* ScPO4 (space group I-4), +1.6% biaxial strain in the (001) plane: PBE out-of-plane strain ε<sub>⊥</sub> for the (001) orientation -2.575 %
* ordered Sn<sub>0.5</sub>Ge<sub>0.5</sub>Se (space group Pm): PET-OMat-S (machine-learned potential) polycrystalline shear modulus in the Voigt-Reuss-Hill approximation 16.25 GPa, E<sub>VRH</sub> 41.94 GPa, Poisson's ratio (Voigt–Reuss–Hill average) 0.290, speed of sound (longitudinal, polycrystalline) 3.175 km s⁻¹, isotropic aggregate V<sub>S</sub> 1.726 km s⁻¹, θ<sub>D</sub>^el 192.1 K
* K<sub>2</sub>Na<sub>2</sub>OCl<sub>2</sub> (space group I4/mmm): SevenNet-l3i5 (machine-learned potential) cell volume per atom 28.0 A^3/atom
* ordered SnS<sub>0.5</sub>Se<sub>0.5</sub> (space group R-3m), R-3m-ordered, unlike-pair fraction 50%: PBEsol ΔE relative to the R-3m ordered structure (12% unlike pairs) 0.045 meV per atom
* KLaRu2O6 (space group Amm2), +1.5% biaxial strain in the (001) plane: PBEsol ΔE vs. the undeformed cell 5.738 meV per atom, average in-plane stress (tensile positive) 5.113 GPa
* ordered InP<sub>0.5</sub>Sb<sub>0.5</sub> (space group P3m1): PET-OMAD-S (machine-learned potential) lowest optical phonon frequency at Γ (imaginary shown as negative) 39.84 cm⁻¹
* AuBiTe4 (space group P2/m): PBEsol formation enthalpy -0.09 eV atom⁻¹
* TaSi<sub>5</sub>Ge<sub>6</sub> (space group C2): r2SCAN (remark: without LO-TO splitting) highest optical phonon frequency at Γ 390 cm⁻¹
* Sr2TiNbO6 (space group P4/mmm): MACE-MPA-0 (machine-learned potential) lowest optical phonon frequency at Γ (imaginary shown as negative) -71.07 cm⁻¹
* wurtzite CdS (space group P63mc): SCAN cell volume per atom 25.1 A^3/atom; vs measured: volume 25.12 Å³/atom (diffraction)
* Ca<sub>2</sub>SnTiO<sub>6</sub> (space group P4/mmm): rSCAN (remark: doubtful: it includes the strain energy of another functional's geometry) formation enthalpy -2.89 eV atom⁻¹
* RhCo (space group Pm-3m): PET-OMat-S (machine-learned potential) energy relative to the CuPt-type phase 96.17 meV per atom
* ordered NiSi<sub>0.25</sub>Ge<sub>0.75</sub> (space group Pm), (100) in-plane biaxial strain of -0.8%: PBEsol cell volume per atom 12.7 A^3/atom
* ordered Sn<sub>0.2</sub>Si<sub>0.3</sub>Ge<sub>0.5</sub> (space group Imm2), +1.5% uniaxial strain parallel to [010]: PBE0@PBE computed band-gap energy 1.26 eV
* AlN (space group F-43m), (111) in-plane biaxial strain of +1.5%: GW (G0W0 from PBEsol) computed band-gap energy 4.60 eV; vs measured: unstrained AlN (zincblende, F-43m): band gap 5.34 eV
* ZrTaSnSe<sub>6</sub> (space group P3m1): rev-vdW-DF2 formation enthalpy -0.80 eV atom⁻¹